* MnPtSb in F-43m: DFT (r2SCAN) mean density of states in a window of roughly ±0.4 eV centred on EF 0.314 states/eV per atom, spin polarization P close to the Fermi level 42.66 %, largest local magnetic moment (spin contribution) 4.128 μ_B [measured: ordered moment 4.02 μB (half-Heusler, for Mn, spin moment only, XMCD sum rules)]
* Co2NiCu2 in Immm: EAM (force field) arithmetic mean of the Voigt and Reuss shear moduli 67.08 GPa, Hill Young's modulus EH 176.0 GPa, Voigt-Reuss-Hill Poisson ratio ν_VRH 0.312, polycrystalline longitudinal elastic wave velocity vl 5.256 km/s, polycrystalline transverse sound velocity 2.746 km/s, Debye temperature from elastic wave velocities 407.1 K
* Cu₂AgNi in I-4m2, no. 119, (1 0 0) face, 7.4 Å thick film: DFT (r2SCAN) mean NN distance 2.515 Å, film thickness (nucleus to nucleus) 5.920 Å, min. internuclear distance 2.478 Å
* In3P2Sb in P3m1, Se substituting for Sb, 1 in 4: DFT-PBEsol (remark: doubtful) ΔE_sub -0.7 eV
* AlInO₃ in C2/m, no. 12, (1 0 0) face, 18.9 Å thick film: DFT-PBEsol mean NN distance 1.847 Å, film thickness (nucleus to nucleus) 16.76 Å, min. internuclear distance 1.752 Å
* LiBC₅ in Amm2, no. 38: WC mean density of states in a window of roughly ±0.4 eV centred on EF 0.024 states/eV per atom
* CoPd₂Ni in P-6m2, no. 187: WC net magnetization 0.8 Bohr magnetons per atom
* Ga₂TlLa₃In₃ in P3, no. 143, substitutional Pb impurity at the Ga site (next to 3 In and 6 La), 1 in every 6 substituted: DFT (r2SCAN) mean density of states in a window of roughly ±0.4 eV centred on EF 0.531 states/eV per atom
* NbVO₄ in P-42₁m, no. 113, (1 0 0) face, 4.7 Å thick film: DFT-PBEsol electron work function 5.0 eV
* B2 RuZr in Pm-3m: DFT-PBEsol mean density of states in a window of roughly ±0.2 eV centred on EF 0.310 states/eV per atom
* Nb₅Ti₂ in C2/m, no. 12, (1 1 0) face, 4.5 Å thick film: DFT-PBE surface energy per unit area 2.1 J/m^2
* Al₄AsPSb₂ in Cm, no. 8: revPBE hole effective mass mh* harmonically averaged over directions 0.222 m_0
* In₆Te₄SeS in Cm, no. 8: DFT (r2SCAN) (remark: doubtful: it includes the strain energy of another functional's geometry) enthalpy of formation -0.5 eV per atom
* Hf₂ZrO₆ in C222, no. 21: DFT-PBE V/N 25 Å³ per atom
* lead(II) oxide (PbO), substitutional Al impurity at the Pb site in a sheet, 25% Al doping: DFT (r2SCAN) computed widest DOS gap near the Fermi level EF 2.249 eV, computed ε(lowest unoccupied) − ε(highest occupied) 0.883 eV
* B1 scandium nitride, neutral N-site vacancy, N-rich limit, 32-atom supercell: AM05 (remark: doubtful: it includes the strain energy of another functional's geometry) defect formation energy 3.3 eV
* ordered PbS₀.₅Se₀.₅ in R-3m, no. 166, substitutional Cl impurity at the S site, 1 in every 7 substituted: DFT (LDA) ΔE_sub -0.3 eV
* ZnHgSSe in R3m, no. 160, (11-20) face, 16.3 Å thick film: hybrid DFT (HSE06) electron affinity χ 4.5 eV
* ordered GeS₀.₅Se₀.₅ in Cm, no. 8, (0 1 0) face, 3.8 Å thick film: RPBE (remark: doubtful: it includes the strain energy of another functional's geometry) surface energy per unit area 0.0 J/m^2
* CdZnNa₄S₄ in I222, no. 23, (0 0 1) face, 21.8 Å thick film: DFT-PBEsol electron affinity χ 2.7 eV
* GeSiO4 in I41md, In substituting for Ge, 1 in 6: PBE+D3 (remark: doubtful) total magnetic moment per cell 0.003 μ_B, largest local magnetic moment (spin contribution) 0.000 μ_B
* CuPrO₂ in R-3m, no. 166, (11-20) face, 3.7 Å thick film: DFT-PBE net magnetization 0.5 Bohr magnetons per atom
* HT-lithium cobalt oxide, substitutional P impurity at the O site, 1 in every 14 substituted: HSEsol (remark: doubtful) computed widest DOS gap near the Fermi level EF 1.546 eV
* Li in Im-3m: PBE+D3(BJ) mean density of states in a window of roughly ±0.4 eV centred on EF 0.472 states/eV per atom, arithmetic mean of the Voigt and Reuss shear moduli 4.37 GPa, Hill Young's modulus EH 12.00 GPa, elastic tensor component C11 16.44 GPa, elastic tensor component C12 15.20 GPa, elastic tensor component C44 11.77 GPa [measured: shear modulus 4.3 GPa (bcc), Young's modulus 11.5 GPa (bcc), C11 13.5 GPa (bcc, 298 K), C12 11.4 GPa (bcc, 298 K), C44 10.8 GPa (bcc, single crystal, 78 K, adiabatic)]
* NiPdGe in P4/nmm, no. 129: MS2 mean density of states in a window of roughly ±0.4 eV centred on EF 0.202 states/eV per atom
* ordered ZnS₀.₆Te₀.₄ in C2, no. 5, (1 0 0) face, 4.5 Å thick film: DFT-PBE computed E_gap 2.5 eV
* Al₂GaInO₆ in P-3m1, no. 164, (10-10) face, 11.0 Å thick film: HSE06@PBE electron affinity χ 3.9 eV
* Ni3P2Cl2 in C2/m: DFT-PBE unit cell dimension a 11.49 Å, unit-cell parameter b 3.163 Å, c 6.433 Å, ρ_calc 4.775 g/cm^3, mean NN distance 2.304 Å, angle β between the conventional lattice vectors a and c 113.3 °
* Li2TaNbO6 in Amm2: HSE06@PBE computed E_gap 5.4 eV
* tin dioxide (SnO₂) in P4₂/nmc, no. 137, (1 0 0) face, 7.2 Å thick film: hybrid DFT (HSE06) computed E_gap 1.6 eV [measured: bulk SnO2 (P42/mnm): band gap 3.6 eV (300 K, optical)]
* Sn₂AsI in R-3m, no. 166, (11-20) face, 4.2 Å thick film: DFT (LDA) ionisation energy 4.6 eV
* rock-salt PbSe in Fm-3m, (001) surface, 12.4 Å film: WC (remark: doubtful: it includes the strain energy of another functional's geometry) surface energy per unit area 0.3 J/m^2